{"formula": "TiCuAl", "sg": "P63/mmc", "xc": "PBEsol", "elastic constant C33 [GPa]": 173.0, "elastic constant C44 [GPa]": 72.84, "Drude plasma energy (mean over directions) [eV]": 4.085, "Drude plasma energy (in the basal plane) [eV]": 2.614, "Drude plasma energy (along c) [eV]": 6.033, "resistivity times mean free path, ρλ (mean over directions) [10⁻¹⁶ Ω m²]": 8.846}
{"formula": "WPt", "sg": "Amm2, #38", "xc": "MACE-MPA-0 (machine-learned potential)", "formation energy [eV/atom]": -0.18}
{"formula": "SrMg3Ge2", "sg": "Pn-3m, #224", "xc": "PET-OMAD-S (machine-learned potential)", "bulk modulus [GPa]": 40}
{"formula": "Al3NP2", "sg": "P63mc, #186", "xc": "HSEsol", "computed band gap [eV]": 0.86}
{"formula": "Cs2SrMnBr6", "sg": "Fm-3m, #225", "xc": "PBEsol+DMFT", "largest lasting moment of a d shell in the paramagnet [μB]": 4.876, "largest instantaneous moment of a d shell [μB]": 4.888}
{"formula": "Cu2HgSnSe2Te2", "sg": "Fmm2, #42", "case": "[010] axis strained uniaxially by +1%", "xc": "SevenNet-0 (machine-learned potential)", "volume [Å³/atom]": 28.5}
{"formula": "Zr2N", "sg": "I41/amd, #141", "xc": "r2SCAN", "density of states within about 0.2 eV of the Fermi level [states/eV per atom]": 0.400}
{"formula": "AsP3Te6", "sg": "Cm, #8", "xc": "r2SCAN+D3(BJ)", "remark": "doubtful: the gap is so narrow that the bands may be inverted", "electron effective mass [m_e]": 0.20}
{"formula": "Sr2SnI6", "sg": "C2/m", "case": "+3% biaxial strain in the (001) plane", "xc": "rVV10", "remark": "without LO-TO splitting", "highest zone-center phonon [cm-1]": 136}
{"formula": "Ti2NbAl3", "sg": "Cmmm, #65", "xc": "MS2", "remark": "doubtful: it includes the strain energy of another functional's geometry", "formation energy [eV/atom]": -0.41}
{"formula": "GaAl2In2BAs6", "sg": "Cm, #8", "xc": "r2SCAN", "formation energy [eV/atom]": -0.31}
{"formula": "Mg2SiSe4", "sg": "I-42m, #121", "xc": "PET-OMat-S (machine-learned potential)", "formation energy [eV/atom]": -0.88}
{"formula": "GaB2", "sg": "P6/mmm, #191", "xc": "r2SCAN+D4", "computed band gap [eV]": 0.00}
{"formula": "In2S2Se", "sg": "Immm, #71", "xc": "PBEsol", "lowest optical phonon at the zone centre (negative if imaginary) [cm⁻¹]": -41.93}
{"formula": "ZnGeN2", "sg": "R-3m, #166", "expt.": "ZnGeN2 (Pna21): volume 11.40 Å³/atom (diffraction)", "xc": "PBEsol", "volume [Å³/atom]": 9.5}
{"formula": "ZnGaAlSeS2Te", "sg": "P1, #1", "xc": "r2SCAN+SOC", "volume [Å³/atom]": 24.3}
{"formula": "Na2SiSeO6", "sg": "R3", "case": "+2.25% biaxial strain in the (11-20) plane", "xc": "r2SCAN0", "computed band gap [eV]": 6.35}
{"formula": "Ni3InSn2", "sg": "P6/mmm, #191", "xc": "r2SCAN", "lattice constant a [Å]": 5.277, "lattice constant c [Å]": 4.230, "density [g/cm³]": 8.600, "mean distance to the nearest neighbour [Å]": 2.612}
{"formula": "La6AsP3Se2", "sg": "C2, #5", "case": "(100)-plane biaxial strain: +2.4%, cell clamped out of plane", "xc": "r2SCAN", "mean distance to the nearest neighbour [Å]": 3.045, "shortest distance from La to its first shell of neighbours [Å]": 3.021, "longest distance from La to its first shell of neighbours [Å]": 3.191}
{"formula": "HfZrMoPd", "sg": "P4mm, #99", "xc": "PBEsol", "bulk modulus [GPa]": 164}
{"formula": "RbCdIrI4Cl2", "sg": "C2", "xc": "HSE06", "mean distance from I to its 2 nearest neighbours [Å]": 2.813}
{"formula": "TeSeO6", "sg": "R32, #155", "case": "2/2 superlattice", "xc": "PBEsol", "volume [Å³/atom]": 10.7}
{"formula": "HfTi2S6", "sg": "P-31m", "case": "-1.5% biaxial strain in the (0001) plane, other dimensions held", "xc": "vdW-DF-cx", "lowest optical phonon at the zone centre (negative if imaginary) [cm⁻¹]": 79.71}
{"formula": "Ag2POF5", "sg": "Imm2, #44", "case": "lattice fixed to that of Ag2AsOF5", "xc": "r2SCAN", "mean electronic relative permittivity": 2.208, "long-wavelength refractive index (mean over directions)": 1.486}
{"formula": "LiO", "sg": "P-6m2, #187", "xc": "PBEsol", "static dielectric constant": 10.0}
{"formula": "Mn2Ge", "sg": "P63/mmc, #194", "case": "[0001], [11-20] shear strain component = +4.5%", "xc": "r2SCAN", "density of states within about 0.2 eV of the Fermi level [states/eV per atom]": 0.498, "spin polarisation near the Fermi level [%]": -22.73, "largest spin moment on one atom [μB]": 3.458, "energy relative to the unstrained cell [meV/atom]": 4.720, "shear stress [GPa]": 2.451}
{"formula": "Sr2ZrAlO6", "sg": "Fm-3m, #225", "xc": "PET-OMAD-S (machine-learned potential)", "bulk modulus [GPa]": 156}
{"formula": "Gd2B", "sg": "R-3m, #166", "xc": "PBEsol+U", "volume [Å³/atom]": 24.6}
{"formula": "Si2CN4", "sg": "Aea2, #41", "case": "[001], [100] shear strain component = +0.75%", "xc": "PBEsol", "lowest optical phonon at the zone centre (negative if imaginary) [cm⁻¹]": 94.63, "mean electronic relative permittivity": 3.568, "long-wavelength refractive index (mean over directions)": 1.889}
{"formula": "HgSbP", "sg": "Cm, #8", "case": "[010] axis strained uniaxially by +1.6%", "xc": "r2SCAN+D3(BJ)", "volume [Å³/atom]": 28.0}
{"formula": "PtB", "sg": "P-3m1, #164", "xc": "PET-OMAD-S (machine-learned potential)", "elastic constant C44 [GPa]": 69.06, "Poisson's ratio (Hill average)": 0.358, "longitudinal speed of sound in a polycrystal [km/s]": 4.353, "transverse speed of sound in a polycrystal [km/s]": 2.046, "elastic Debye temperature [K]": 303.7}
{"formula": "Mn3Si", "sg": "Pm-3n", "expt.": "Mn3Si (Fm-3m): volume 11.71 Å³/atom (diffraction)", "xc": "HISS", "remark": "doubtful", "volume [Å³/atom]": 16.0}